Simulation summary

C-type La2O3 was studied in PBE0, where its computed bandgap equals 5.67 eV. Experimentally, La2O3 (C-form, Ia-3) has an optical gap of 5.6 eV (film, onset of strong absorption, UV absorption edge).

tetragonal Au2LaGe2 (space group I4/mmm) was studied in vdW-DF2, where its V/N equals 24.3 Å³ per atom.

antifluorite Mg2Ge was studied in DFT-HSE06, where its electronic contribution to the dielectric constant equals 13.5. Measurements on Mg2Ge (Fm-3m) find an electronic permittivity of 13.9.

Within HSE06+D3, Yb2CdS4 (space group Fd-3m) is found to have a computed bandgap of 2.09 eV. Experiment gives it an optical gap of 2.5 eV (spinel, approximate, optical absorption).

permingeatite (Cu3SbSe4) was studied in r2SCAN-L, where its unit-cell parameter a equals 5.697 angstrom and its lattice constant c equals 11.357 angstrom. In the lab, it shows a = 5.645 Å (famatinite).

Within r2SCAN+rVV10, T′-CuNd2O4 is found to have a V/N of 13.5 Å³ per atom. Experimentally, it has a volume of 13.45 Å³/atom (20 K, diffraction).

Within BLYP, trigonal TiBr2 (space group P-3m1) (remark: it relaxed far from the starting structure) is found to have a V/N of 54.6 Å³ per atom.

inverse spinel Fe2NiO4 (space group Imma) was studied in HSEsol, where its heat of formation equals -1.74 eV/atom. Experimentally, Fe2NiO4 (Fd-3m) has a formation enthalpy of -1081.1 kJ/mol.